Calculated properties

With HISS, we obtain for the rhombohedral Ni2CuSn4 (10-11) surface in R-3m (3.6 Å film) (remark: doubtful) a work function of 4.40 eV.
Calculations on Co2Fe in I4/mcm with HSE06 yield a net magnetic moment of 2.19 μB per atom.
With PBEsol, we obtain for the monoclinic Hf2CoNi6 (001) surface in C2/m (17.8 Å film) a surface energy of 2.50 J/m².
With rVV10, we obtain for a neutral Ag monovacancy (V_Ag) (next to 8 Ag and 4 Au) in orthorhombic Au2Ag7InSn2 in Amm2 (36-atom cell, from the pure elements) (remark: doubtful: it includes the strain energy of another functional's geometry) a formation energy of 0.64 eV.
Experimentally, CaB2SnO6 (R-3) has a refractive index of 1.66 (at 589 nm, along c, mineral optical data) and a size of the birefringence of 0.118 (nordenskioldine). Calculations on dolomite-type CaB2SnO6 with r2SCAN yield a mean electronic relative permittivity of 3.092, a long-wavelength refractive index (mean over directions) of 1.758 and a birefringence (extraordinary less ordinary index) of -0.121.
With PBEsol, we obtain for a thin film exposing the (110) face of MgAgBi (about 12 Å thick) a density of states within about 0.2 eV of the Fermi level of 0.231 states/eV per atom.
With AM05, we obtain for tetragonal Al4NPAs2 in I-42m a formation energy of -0.56 eV per atom.
With r2SCAN, we obtain for a neutral La interstitial (La_i) in tetragonal LaSc3Zn4 in P4/mmm (32-atom cell) a density of states within about 0.4 eV of the Fermi level of 0.784 states/eV per atom.
Calculations on monoclinic In5AlP3Sb3 in Cm with HISS (remark: doubtful: the k-mesh, or the interpolation on it, may be too coarse) yield a computed widest gap near the Fermi level of 0.934 eV and a computed gap between filled and empty levels of 0.934 eV.
Calculations on the beta-B2O3 (010) surface (6.9 Å film) with HISS yield an ionization potential of 9.97 eV.
Calculations on rhombohedral Ge7Sb in R3m with PBEsol yield a volume of 20.1 Å³ per atom.
Calculations on a thin film exposing the (100) face of RuAl8 (about 13 Å thick ({110} on the underlying cubic axes), with Ga for the outermost Al) with PBEsol yield a work function of 4.22 eV.